GGA-PBEsol gives ordered Si0.5Sn0.5 (space group P3m1) a θD from elastic constants of 319.8 K.
r²SCAN gives Bi2CaSr2 (space group P-3m1) a calculated band gap Eg of 0.53 eV.
Measurements on FNa (Fm-3m) find a bulk modulus of 48 GPa (rocksalt, adiabatic). GGA-PBEsol gives rock salt FNa a bulk modulus K of 50 GPa.
GGA-PBEsol predicts that C3Nb2Ti (space group P-3m1) has a lowest zone-centre optic mode frequency (negative when imaginary) of 134.7 cm^-1, an ab-plane electron-phonon resistivity at room temperature of 18.67 uOhm cm, a c-axis ρe-ph at room temperature of 17.23 uOhm cm, a dimensionless electron–phonon coupling λel-ph of 0.606 and an average distance an electron travels between collisions at room temperature of 5.219 nm.
PET-OMat-S (machine-learned potential) predicts that Mo3Ni (space group Pm-3m) has a lowest zone-centre optic mode frequency (negative when imaginary) of 164.8 cm^-1.
MS2 gives AlIn2P3 (space group I-4m2) a hole eff. mass (directional harmonic avg.) of 0.255 m_e.
In experiments on OZn (P63mc), the shear modulus is 43 GPa (wurtzite, single crystal, average computed from measured stiffnesses), the Young's modulus is 119 GPa (ceramic, 298 K, 0.5% porosity), the Poisson's ratio is 0.353 (wurtzite, single crystal, average computed from measured stiffnesses) and the longitudinal speed of sound is 6.4 km/s (zincite). GGA-PBEsol predicts that wurtzite OZn (space group P6_3mc) has an isotropic shear modulus μ (Hill approximation) of 40.73 GPa, a Young's modulus E in the Hill approximation of 111.8 GPa, an energy relative to the rock-salt phase of -110.2 meV/atom, a Poisson's ratio (Voigt–Reuss–Hill average) of 0.372 and an aggregate compressional wave velocity VP of 5.933 km s⁻¹.
In experiments on B2Zr (P6/mmm), the volume is 10.18 Å³/atom (diffraction). GGA-PBEsol predicts that AlB2-type B2Zr has a V/N of 10.1 Å³/atom.
In the lab, GaSb (zinc blende, F-43m) shows a highest zone-centre phonon of 225.6 cm⁻¹ (Raman scattering). GGA-PBEsol gives wurtzite GaSb (space group P63mc) (remark: without LO-TO splitting) a highest optical phonon frequency at Γ of 221 cm^-1.
Measurements on SZn (zincblende, F-43m) at ambient pressure find a hole mass of 0.59 m_e (300 K). GLLB-SC predicts that zinc blende SZn (space group F-43m) (pressure: 6 GPa) has a hole eff. mass (directional harmonic avg.) of 0.404 m_e.
GGA-PBEsol predicts that BRuZr2 (space group P6_3/mmc) has an electrical resistivity at 300 K of 62.5 uOhm cm.
Vashishta (force field) gives 2H-SiC (space group P63mc) (-2.4% uniaxial strain along [0001]) a strain energy of 5.274 meV/atom and a σ (uniaxial, tension positive) of -6.705 GPa.
GGA-PBEsol gives AgBiTe2 (space group R-3m) a DOS near EF (about ±0.2 eV) of 0.183 states/eV per atom and an average Fermi velocity of 5.782 10⁵ m/s.
HSEsol gives ordered Al0.5Ga0.5Sb (space group P-4m2) (remark: doubtful: it includes the strain energy of another functional's geometry) a formation energy referenced to the F-43m phases of GaSb and AlSb of 3.464 meV/atom.
r²SCAN gives magnesite (CMgO3) (space group R-3c) a calculated direct gap Eg,dir of 6.305 eV.
LDA+U predicts that Mg2O6SnTi (space group R3) has a V/N of 10.7 Å³/atom.
As measured, KO3Br (R3m) has a formation enthalpy of -360.2 kJ/mol (298 K). r²SCAN predicts that KO3Br (space group R3m) (remark: doubtful) has a formation energy of -0.73 eV per atom.
In the lab, AlSb (F-43m) at ambient pressure shows a smallest direct gap of 2.3 eV (300 K). HSE06 gives AlSb (space group F-43m) (pressure: 2 GPa) a calculated direct gap Eg,dir of 2.565 eV.
As measured, NaO3Sb (R-3) has a band gap of 3.6 eV (ilmenite). HSE06@PBE predicts that ilmenite NaO3Sb has a calculated direct gap Eg,dir of 4.700 eV.
r²SCAN gives C2GeW (space group P-4m2) a theoretical density of 9.098 g cm⁻³, a ⟨dNN⟩ of 2.026 Å, a unit cell dimension a of 3.255 Å, a lattice parameter c of 4.831 Å and an average distance from the Ge site to its 4 nearest neighbors of 2.028 Å.
EAM (force field) predicts that purple plague (Al2Au) ((110)-plane biaxial strain: +1.6%, cell clamped out of plane) has a strain energy of 3.336 meV/atom and a mean biaxial stress (tension positive) of 1.648 GPa.
GGA-PBEsol gives NaSiSn (space group P4/nmm) a ρλ product along [001] of 169.8 10⁻¹⁶ Ω m².
GW (G₀W₀@PBE) gives Na2Te (space group Fm-3m) (-3% uniaxial strain along [001], other dimensions held) a calculated band gap Eg of 3.54 eV.
Experimentally, unstrained LaCu2 (P6/mmm) has a volume of 20.81 Å³/atom (diffraction). LDA predicts that LaCu2 (space group P6/mmm) (+2.4% uniaxial strain along [0001]) has a V/N of 19.4 Å³/atom.